First-principles data

Cd5PbS2Se4 (Cm, no. 8) by HSE06@PBE -> calculated bandgap 1.38 eV
ordered Sn0.5Ge0.5S0.5Se0.5 (Pm, no. 6), +3% biaxial strain in the (001) plane, other dimensions held by rVV10 -> calculated bandgap 0.95 eV
ordered HgS0.5Se0.5 (R-3m, no. 166) by r²SCAN -> calculated bandgap 0.00 eV
ReVMo2S8 (P-6m2, no. 187), +2% biaxial strain in the (0001) plane by vdW-DF-C09 -> calculated bandgap 0.00 eV
PbBaF4 (R-3m, no. 166), on the lattice of SrPbF4 by PBE0@PBE -> calculated bandgap 6.67 eV
8H-SiC, started as P63mc by PBE -> calculated bandgap 1.77 eV; vs observed: band gap 2.86 eV (8H, indirect, exciton gap)
OsRu (Cmmm, no. 65) by WC -> calculated bandgap 0.00 eV
AgLiNa6S4 (C2/m, no. 12) by PBEsol -> calculated bandgap 2.34 eV
PbLaLiP2 (Pmmm, no. 47), +1.5% uniaxial strain along [100], other dimensions held by PBE -> calculated bandgap 0.00 eV
ZnCl2, two-dimensional crystal, -1% biaxial strain in its plane by revPBE+D3(BJ) -> calculated bandgap 4.70 eV
NiAl2 (P-3m1, no. 164) by PBE -> calculated bandgap 0.00 eV
Ga4PAs3 (P-4m2), on the lattice of Al4PAs3 by HSE06 -> calculated bandgap 1.39 eV; vs observed: Ga4PAs3 (alloy, F-43m): band gap 1.72 eV (film, photoluminescence)